Simulation summary

K4YSb3Te8 [R-3m]; HSE06 hybrid DFT; calculated least direct gap: 1.46 eV; calculated band gap with spin-orbit coupling: 1.05 eV
Mg3BeTe4 [Pmn21]; a fit to the RPA's screening (on r2SCAN's bands); inverse range of the screening: 1.11 Å⁻¹
Sr3Al2O6 [I4/mmm]; G₀W₀@r2SCAN (with r2SCAN's spin-orbit coupling added); calculated excess of the least direct gap over the band gap by G0W0 with spin-orbit coupling: 0.20 eV
YAgSe [Pnma]; r2SCAN+rVV10; shear modulus: 26 GPa; Young's modulus: 70 GPa
Co3BeSi2 [P212121]; r2SCAN meta-GGA; density: 6.60 g/cm³; cohesive energy: 4.96 eV/atom; states at Fermi level: 0.445 per eV per atom
NiRuSb6 [Pn-3], (110) slab, without spin polarization; r2SCAN meta-GGA; surface energy: 0.9 J/m²
CuTcO4 [P-3]; r2SCAN+U+rVV10; volume: 17 Å³ per atom
Lu8Zr7N6 [R-3m]; r2SCAN meta-GGA; bulk modulus: 114 GPa
PdPtGa [Pnma]; r2SCAN meta-GGA; density: 13.89 g/cm³; energy above competing phases: -19 meV/atom; cohesive energy: 4.85 eV/atom; states at Fermi level: 0.41 per eV per atom
BiOF [Pnma]; r2SCAN+D4; formation energy: -2.0 eV per atom
VO2F [P2/c], (101) slab; r2SCAN+rVV10; surface energy: 0.2 J/m²
Ca2C3 [C2/m]; r2SCAN+rVV10; bulk modulus: 88 GPa [measured: bulk modulus 84 GPa (monoclinic C2/m, synchrotron powder XRD on decompression)]